Computed values

HSE predicts that Be1 C8 Li2 Si4 [Imm2] has a calculated band gap of 2.89 eV.

HSE gives CsBaAsSe4 [Pnma] a calculated band gap of 1.89 eV.

HSE predicts that zinc arsenide (Zn$_3$As$_2$) [P-1] has a calculated band gap of 0.87 eV. Measurements on Zn3As2 (I41/acd) find a band gap of 1.0 eV.

r²SCAN gives ordered MnFe$_2$Ge$_{0.25}$Si$_{0.75}$ [R-3m] a calculated band gap of 0.00 eV.